Computed values

crystal & symmetry & functional & cell volume per atom [Å³/atom] & lab value \\
\hline
monoclinic FeO7P2Pb & P21/c & r2SCAN+U & 13 & - \\
tetragonal La2HfIn9 intermetallic & P4/mmm & r2SCAN & 25 & - \\
VAu & C2/m & r2SCAN & 16 & - \\
tetragonal Pd12CuAg3 intermetallic & P4/mmm & r2SCAN & 15 & - \\
Sr2CrPd3As4 & P-4m2 & r2SCAN & 20 & - \\
trigonal Ac2F2STe & P-3m1 & r2SCAN & 24 & - \\
triclinic C4H16B2N2 & P-1 & r2SCAN+rVV10 & 8 & volume 8.20 Å³/atom (103 K, diffraction) \\
monoclinic lithium thallium protactinium telluride (LiTlPaTe3) & P21/m & r2SCAN+rVV10 & 34 & - \\
triclinic diphosphorus tetrabromide & P-1 & r2SCAN+rVV10 & 31 & - \\
YPdCuSi2 & I-4m2 & r2SCAN & 16 & - \\
rhombohedral lanthanum rhodium silicide (LaRhSi2) & R-3m & r2SCAN & 19 & - \\
tetragonal Al2B2Co5Si & P4/mbm & r2SCAN & 10 & - \\
tetragonal platinum zinc antimonide (Pt9Zn2Sb) & P4/mmm & r2SCAN & 15 & - \\
monoclinic PdS2SeY4 & P2/m & r2SCAN & 23 & - \\
Li5SbO4 & P21/m & r2SCAN & 11 & - \\
Y6InSi2Se3 & C2/m & r2SCAN+rVV10 & 25 & - \\
monoclinic Mo2O11P2 & P21/m & r2SCAN & 13 & Mo2O11P2 (Pnma): volume 13.79 Å³/atom (diffraction) \\
Y2RuZn6 & P-3m1 & r2SCAN & 17 & - \\
orthorhombic BrN3Pr6S4 & Pnma & r2SCAN & 23 & volume 22.57 Å³/atom (diffraction) \\
orthorhombic Ca3Au4In4 intermetallic & Immm & r2SCAN & 24 & - \\
tetragonal LaPtAl6 intermetallic & P4/mmm & r2SCAN & 20 & - \\
Mn12Ge4N3 & P4/m & r2SCAN & 13 & - \\
rhombohedral manganese chromium sulfide (Mn4CrS8) & R-3m & r2SCAN & 18 & - \\
cubic francium thorium iodide (Fr2ThI6) & Fm-3m & r2SCAN+rVV10 & 48 & - \\